Q: What does optB88-vdW give for orthorhombic C3HfTa2 (Immm, no. 71)?
A: The average volume per atom is 11 Å3/atom.

Q: What does MS2 give for gold (Au)?
A: The average volume per atom is 17 Å3/atom.
Measurements on it find a volume of 16.88 Å³/atom (293 K, diffraction).

Q: What does GGA-PBEsol give for rhombohedral Cd3S2Se2Zn (R3m, no. 160)?
A: The average volume per atom is 25 Å3/atom.

Task: estimate the MACE-MPA-0 (machine-learned potential) result for KScSn2O6 (Amm2).
Answer: average volume per atom 14 Å3/atom

Task: estimate the GGA-PBE result for trigonal GaIn2P3 (P3m1, no. 156).
Answer: average volume per atom 25 Å3/atom

Q: What does EAM (force field) give for rhombohedral AlCu (R-3m, no. 166) (ε_[0001] = +1%, uniaxial)?
A: The average volume per atom is 13 Å3/atom.
In the lab, unstrained AlCu (C2/m) shows a volume of 14.03 Å³/atom (diffraction).

Q: What does DFT-LDA give for rhombohedral As2In4PSb (R3m, no. 160) ((0001) in-plane biaxial strain of +3%)?
A: The average volume per atom is 30 Å3/atom.

Task: estimate the r²SCAN result for CdHgSTe (P4/mmm) (at 4.5 GPa).
Answer: average volume per atom 23 Å3/atom

Task: estimate the PBE+D3(BJ) result for WMoSe3Te (P3m1) (-2.25% uniaxial strain along [1-100]).
Answer: average volume per atom 21 Å3/atom

Q: What does SevenNet-l3i5 (machine-learned potential) give for monoclinic sodium nickelate?
A: The average volume per atom is 10 Å3/atom.
In the lab, it shows a volume of 9.98 Å³/atom (diffraction).

Q: What does LAK give for orthorhombic AgMo (Cmmm, no. 65) (ε_[001] = +1%, uniaxial)?
A: The average volume per atom is 17 Å3/atom.

Q: What does GGA-PBEsol give for PbSnS2 (R-3m)?
A: The average volume per atom is 25 Å3/atom.

Q: What does GGA-PBEsol give for monoclinic CGeSi6 (Cm, no. 8) ((100) in-plane biaxial strain of -1.2%)?
A: The average volume per atom is 18 Å3/atom.

Task: estimate the GGA-PBEsol result for cubic In3Lu (Pm-3m, no. 221) ((001) in-plane biaxial strain of -2.4%).
Answer: average volume per atom 22 Å3/atom
Measurements on unstrained In3Lu (Pm-3m) find a volume of 23.59 Å³/atom (diffraction).

Task: estimate the GGA-PBEsol result for LaB6 (Pm-3m).
Answer: average volume per atom 10 Å3/atom
Experimentally, it has a volume of 10.26 Å³/atom (diffraction).

Task: estimate the PET-OMAD-S (machine-learned potential) result for rhombohedral ordered Mg0.75Zn0.25O (R-3m, no. 166) (6 GPa).
Answer: average volume per atom 9 Å3/atom

Q: What does GGA-PBEsol give for rhombohedral ordered Si0.5Ge0.5 (R3m, no. 160) ((11-20) in-plane biaxial strain of -3%)?
A: The average volume per atom is 20 Å3/atom.

Task: estimate the PET-MAD-S 1.6+D3(BJ) (machine-learned potential) result for monoclinic O6Sr2TeZn (C2/m, no. 12) ((001) in-plane biaxial strain of +0.75%).
Answer: average volume per atom 13 Å3/atom

Q: What does PET-OMat-S (machine-learned potential) give for In2Ga3Al3N8 (Pm) (-3% biaxial strain in the (001) plane)?
A: The average volume per atom is 12 Å3/atom.

Q: What does GGA-PBEsol give for CoPtB (Fmmm)?
A: The average volume per atom is 11 Å3/atom.

Q: What does Stillinger-Weber (force field) give for rhombohedral CdS3SeZn3 (R3m, no. 160) ((0001) in-plane biaxial strain of +3%)?
A: The average volume per atom is 23 Å3/atom.

Task: estimate the GGA-PBEsol result for hexagonal Mg2Ni (P6_222, no. 180) ((10-10) in-plane biaxial strain of +2.4%).
Answer: average volume per atom 17 Å3/atom
When unstrained Mg2Ni (P6222) is measured, the volume is 17.17 Å³/atom (diffraction).

Task: estimate the GGA-PBEsol result for MgZnAsI (P3m1).
Answer: average volume per atom 29 Å3/atom

Task: estimate the GFN1-xTB (tight binding) result for rhombohedral C2HfN3Ti4 (R3m, no. 160) ((0001) in-plane biaxial strain of -0.5%).
Answer: average volume per atom 10 Å3/atom